Calculations on Ca$_{2}$Si$_{5}$N$_{8}$ (Cc) with DFT-r2SCAN yield a modulus of rigidity (G) of 97 GPa and a modulus of elasticity of 246 GPa.
Calculations on Mg14AlBi (P-6m2) with DFT-r2SCAN yield a total magnetic moment per atom of 0.0 μB per atom.
Calculations on the (510) surface plane of Sn$_{4}$Co$_{3}$ (C2/m) with DFT-r2SCAN yield an E$_{surf}$ of 1.1 J m-2.
With r²SCANh, we obtain for Ti$_{2}$Sc$_{2}$O$_{7}$ (C2/c) a total magnetic moment per atom of 0.0 μB per atom.
Calculations on PtTeBr$_{2}$ (P$\bar{1}$) with r²SCAN+rVV10 yield a modulus of rigidity (G) of 14 GPa and a modulus of elasticity of 36 GPa.
With DFT-r2SCAN, we obtain for Ni3N (P6322) a phonon-limited resistivity at room temperature along the most conductive direction (r2SCAN, with any spin-orbit correction) of 17.17 μΩ·cm.
Calculations on the (011) surface of β-Al2TiO5 (Cmcm) with r²SCAN+U yield an E$_{surf}$ of 1.0 J m-2.
With PBE0, we obtain for calcium scandate (Cmcm) a total magnetic moment per atom of 0.0 μB per atom.
Calculations on InSbTe$_{4}$ (C2/m) with HSE06+D3 yield a density ρ of 7.13 g/cm³ and a decomposition energy (negative if stable) of 83 meV per atom.
Calculations on Ca$_{2}$O$_{2}$Cl$_{2}$ (C2/m) with r²SCAN+rVV10 yield a r2SCAN BTE mean free path Λ$_{50}$ at 50% thermal conductivity accumulation at room temperature of 20.0 nm and a four-phonon scattering fraction for heat-carrying modes at room temperature from the Boltzmann transport equation with r2SCAN of 7.4 %.
In experiments on BaS3 (P-421m), the optical gap is 2.6 eV (give or take 0.1, at room temperature, from a Tauc plot of transmittance, on a polycrystalline film). Calculations on barium trisulfide (P$\bar{4}$2$_{1}$m) with DFT-HSE06 yield a computed lowest direct bandgap of 2.47 eV.
Calculations on ZnTi$_{3}$O (Cmcm) with linear response in r²SCAN yield a λ$_{ep}$ of 0.41.
With Boltzmann equation in r²SCAN+rVV10, we obtain for MgBe2Se3 (Cc) a r2SCAN BTE coherent share of κ$_{lat}$ at room temperature of 1.00 %, a max/min LTC anisotropy at room temperature (DFT-r2SCAN + BTE) of 1.06, a κ$_{lat}$ along the lowest-conductivity axis (T = 300 K, BTE, r²SCAN) of 18.97 W m-1 K-1, a mean phonon Γ/ω at room temperature (r2SCAN BTE) of 0.60 % and a mean phonon thermal conductivity κ$_{ph}$ at room temperature calculated using r2SCAN with van der Waals corrections of 19.54 W m-1 K-1.
With DFT-HSE06, we obtain for PbNa$_{4}$Si$_{2}$Se$_{6}$ (C2) a computed band-gap energy of 2.7 eV.
Calculations on Ni$_{2}$Fe$_{7}$ (Fmmm) with DFT-r2SCAN yield a total magnetic moment per atom of 2.3 μB per atom.
With DFT-r2SCAN, we obtain for PdMo$_{3}$ (Pm$\bar{3}$n) a computed band-gap energy of 0.0 eV.